DFT results

Formula; Space group; Case; Theory; Result; experiment
InAl; No. 166; Si substitutional on In (Si_In), on 1 of 16 sublattice sites; PBE; "cell length a 3.151 Å; average distance from the dopant site to its 12 nearest neighbors 3.040 Å; atomic volume change ΔΩ/Ω0 -1.754 %"; -
InSc3N4; No. 47; Ga substitutional on In (Ga_In), on 1 of 4 sublattice sites; PBEsol; "cell length a 3.188 Å; b lattice parameter 4.505 Å; cell length c 6.332 Å; average distance from the dopant site to its 6 nearest neighbors 2.207 Å; atomic volume change ΔΩ/Ω0 -1.593 %"; -
Al4Co3; No. 12; -; PBEsol; "cell length a 11.06 Å; b lattice parameter 3.865 Å; cell length c 4.784 Å; density 4.909 g/cc; average nearest-neighbor distance 2.375 Å; β (conventional cell) 109.7 deg"; -
YMn2GeC; Cmcm; -; PBEsol; "cell length a 3.705 Å; b lattice parameter 10.53 Å; cell length c 7.039 Å; density 6.854 g/cc; average nearest-neighbor distance 2.081 Å; separation of the closest pair of atoms 1.804 Å"; -
Mo2SSe3; No. 156; I substitutional on S (I_S), on 1 of 4 sublattice sites; PBE+D3(BJ); "cell length a 3.262 Å; cell length c 12.81 Å; average distance from the dopant site to its 3 nearest neighbors 2.759 Å; atomic volume change ΔΩ/Ω0 3.106 %"; -
GaS; R-3m; under +2.4% of biaxial strain in the (0001) plane; PBE+D3(BJ); "cell length a 3.703 Å; cell length c 22.67 Å"; unstrained GaS (3-layer polytype, R-3m): a = 3.605, c = 23.45 Å (powder X-ray diffraction)
AgCaAs; No. 157; -; r2SCAN; "cell length a 7.208 Å; cell length c 4.287 Å"; -
TiO2; P42/nmc; -; PBEsol; "cell length a 3.363 Å; cell length c 5.132 Å; density 4.569 g/cc; average nearest-neighbor distance 1.888 Å; mean bond length at the Ti site for 4-fold coordination 1.888 Å"; TiO2 (tetragonal): density = 4.24 g/cm³ (X-ray)
6H-GeC; -; -; PBE; "cell length a 3.262 Å; cell length c 16.00 Å"; -
Mg2SSe; No. 160; Br substitutional on Se (Br_Se) (site 1 of 2), on 1 of 8 sublattice sites; r2SCAN; "cell length a 4.119 Å; cell length c 40.44 Å; average distance from the dopant site to its 4 nearest neighbors 2.747 Å; atomic volume change ΔΩ/Ω0 1.309 %"; -
TaVC2; No. 166; Mo substitutional on vanadium (Mo_V), 25% Mo substitution; PBE; "cell length a 3.097 Å; cell length c 14.96 Å; average distance from the dopant site to its 6 nearest neighbors 2.178 Å; atomic volume change ΔΩ/Ω0 1.734 %"; -
InBP2; No. 160; -; PBE; "cell length a 3.682 Å; cell length c 18.93 Å"; -
ZrVN2; P-3m1; Nb substituting for Zr, under -4.5% of biaxial strain in the (0001) plane (on the ordered crystal's own axes), 1 in 9; PBEsol; "cell length a 2.804 Å; cell length c 5.655 Å; average distance from the dopant site to its 6 nearest neighbors 2.250 Å; atomic volume change ΔΩ/Ω0 -0.251 %"; -
SnGe15; No. 156; -; PBEsol; "cell length a 4.039 Å; cell length c 26.65 Å"; -
WTaS2Se2; No. 187; -; PBE+D3(BJ); "cell length a 3.283 Å; cell length c 12.41 Å"; -
HfNbAlC; P-6m2; -; PBE; "cell length a 3.177 Å; cell length c 28.50 Å"; -